## B3 aluminium antimonide(110) slab, film thickness 19.8 Å
LDA results
theoretical band-gap energy: 0.67 eV
measured: bulk AlSb (F-43m): band gap 1.6 eV (300 K)

## Co₉Cu (space group Amm2, orthorhombic)
LDA results
theoretical band-gap energy: 0.00 eV

## LaLuO3 (space group P3m1), (11-20) surface, 5.6 Å film
PBEsol results
theoretical band-gap energy: 2.51 eV
measured: bulk LaLuO3 (perovskite, Pnma): optical gap 5.6 eV

## Hg₃SSeTe(112̄0) slab (space group P3m1, trigonal), film thickness 6.7 Å
HSE06 results
theoretical band-gap energy: 1.42 eV

## Al₄SiO₈(001) slab (space group C2/m, monoclinic), film thickness 14.8 Å
LDA results
theoretical band-gap energy: 2.50 eV
measured: bulk Al4SiO8 (mullite, Pbam): band gap 7.7 eV (single crystal, electron energy loss)

## alpha-Sn (space group Fd-3m), (110) surface, 18.8 Å film, hydrogen-capped
WC results
theoretical band-gap energy: 0.00 eV
measured: bulk Sn (Fd-3m): band gap 0 eV (at an unstated temperature)

## wurtzite zinc(II) sulfide(112̄0) slab (space group P6₃mc, hexagonal), film thickness 3.8 Å
PBE+D3 results
theoretical band-gap energy: 3.32 eV
measured: bulk ZnS (2H, P63mc): band gap 3.91 eV (2 K, gap at Gamma)

## zinc-blende BP (space group F-43m), (110) surface, 6.4 Å film
HSE06@PBE results
theoretical band-gap energy: 1.46 eV
measured: bulk BP (zincblende, F-43m): band gap 2.1 eV (300 K)

## GaAl2P3 (space group I-4m2)
PBEsol results
theoretical band-gap energy: 1.45 eV

## In₂Al₂GaAs₅ (space group C2, monoclinic)
HSE06@PBE results
theoretical band-gap energy: 1.43 eV

## SnSi(100) slab (space group I4̄m2, tetragonal), film thickness 10.7 Å
RPBE results
theoretical band-gap energy: 0.00 eV

## chalcopyrite AgGaS2 (space group I-42d)
PBE0@PBE results
theoretical band-gap energy: 2.75 eV
measured: band gap 2.56 eV

## Tl6TaNbSe8 (space group P-43m)
HSE06@PBE results
theoretical band-gap energy: 2.62 eV

## RhCo(101̄0) slab (space group R3̄m, rhombohedral), film thickness 5.3 Å
PBEsol results
theoretical band-gap energy: 0.00 eV

## Ge₂Sb₂Se₅ (space group P3̄m1, trigonal), two-dimensional structure, 1 monolayer
HSE06@PBE results
theoretical band-gap energy: 0.88 eV

## Hf₂Zr₂Se₅S₃, two-dimensional structure
HSE06 results
theoretical band-gap energy: 1.39 eV

## B2 cerium monotelluride
HSE06 results
theoretical band-gap energy: 0.00 eV

## Bi₂Sb₂TeSe₅, two-dimensional structure
PW91 results
theoretical band-gap energy: 0.71 eV

## alpha-quartz GeO2 (space group P3221), (0001) surface, 19.0 Å film
HSE06@PBE results
theoretical band-gap energy: 5.28 eV
measured: bulk GeO2 (hexagonal, quartz type, P3121): band gap 6.6 eV

## Hf₂N₂O(001) slab (space group C2/c, monoclinic), film thickness 7.2 Å
LDA results
theoretical band-gap energy: 2.96 eV

## InGaAlP₃ (space group Imm2, orthorhombic)
PBE results
theoretical band-gap energy: 1.36 eV

## Ge2BiSbTe5 (space group Cm)
HSE06 results
theoretical band-gap energy: 0.16 eV

## Zn2SeTe (space group P3m1)
HSE06@PBE results
theoretical band-gap energy: 1.21 eV
measured: ZnSe0.5Te0.5 (alloy, F-43m): band gap 2.12 eV

## L12 Au₃Li
PW91 results
theoretical band-gap energy: 0.00 eV

## BiF3 (space group Pm-3m)
HSE06@PBE results
theoretical band-gap energy: 4.10 eV

## thorium oxide sulfide (space group P4/nmm, tetragonal)
HSE03 results
theoretical band-gap energy: 1.85 eV
measured: optical gap 2.22 eV (at an unstated temperature, by optical absorption, on a single crystal)

## potassium trichlorocadmate(010) slab (space group Pnma, orthorhombic), film thickness 4.1 Å
HSE06 results
theoretical band-gap energy: 5.63 eV

## tetragonal zirconium oxide(100) slab, film thickness 7.2 Å
PBE0@PBE results
theoretical band-gap energy: 6.09 eV
measured: bulk ZrO2 (tetragonal, P42/nmc): band gap 5.8 eV

## Al₂GaSe₂S (space group Cm, monoclinic)
HSE06@PBE results
theoretical band-gap energy: 1.89 eV

## Zn₃CdS₄ (space group P4̄3m, cubic)
PBE results
theoretical band-gap energy: 1.68 eV
measured: Cd0.25Zn0.75S (alloy, P63mc): band gap 3.2 eV (film, optical absorption)

## hafnium orthosilicate (space group Cmmm, orthorhombic)
PBE0@PBE results
theoretical band-gap energy: 4.43 eV
measured: HfSiO4 (amorphous): band gap 6.0 eV

## Ba2LaNbO6 (space group C2/m)
PBEsol results
theoretical band-gap energy: 3.13 eV